Calculated properties

Crystal	Space group	System	Method	Volume [Å³ per atom]	experimental value
Ni	Fm-3m, no. 225	-	PET-OMat-S (machine-learned potential)	10.8	volume 10.94 Å³/atom (293 K, diffraction)
Ba$_2$Cd$_2$BiAsF$_2$	P2$_1$/m, no. 11	2:2 superlattice	DFT (PBE)	25.8	-
In$_2$AlGaN$_4$	Cm, no. 8	1:1 superlattice	PET-OMat-S (machine-learned potential)	13.5	-
Pb	Fm-3m, no. 225	-	PET-OMat-S (machine-learned potential)	32.5	volume 30.33 Å³/atom (diffraction)
MnFeCoNi	Pmmm, no. 47	2:2 superlattice	PET-OMat-S (machine-learned potential)	11.5	-
RbLaZr$_2$O$_6$	Amm2, no. 38	-	DFT (PBE)	14.7	-
Mg$_3$SSe$_2$	I-4m2, no. 119	-	r2SCAN meta-GGA	24.9	-
WSiGe	Pmmn, no. 59	2:2 superlattice	SevenNet-0 (machine-learned potential)	14.6	-
wolframite-type ScNbO$_4$	-	-	DFT-LDA	11.1	-
AlGaNP	Pm, no. 6	1:1 superlattice	DFT (PBE)	15.7	-
Ge$_2$N$_2$O	Cmc2$_1$, no. 36	-	DFT-LDA	13.6	volume 13.68 Å³/atom (diffraction)
Co$_2$NiPdGeSi$_3$	Pm, no. 6	2:2 superlattice	SevenNet-0 (machine-learned potential)	13.0	-
ZrN	P6$_3$/mmc, no. 194	-	PET-OMat-S (machine-learned potential)	12.1	ZrN (Fm-3m): volume 11.99 Å³/atom (diffraction)
MnFeCoNi$_2$	Pc, no. 7	2:2 superlattice	MACE-MPA-0 (machine-learned potential)	11.4	-
Mg2ZnCdO4	P-4m2	2 + 2 superlattice	MACE-MPA-0 (machine-learned potential)	13.3	-
HfZrSn2O8	P21	2 + 2 superlattice	SevenNet-0 (machine-learned potential)	12.9	-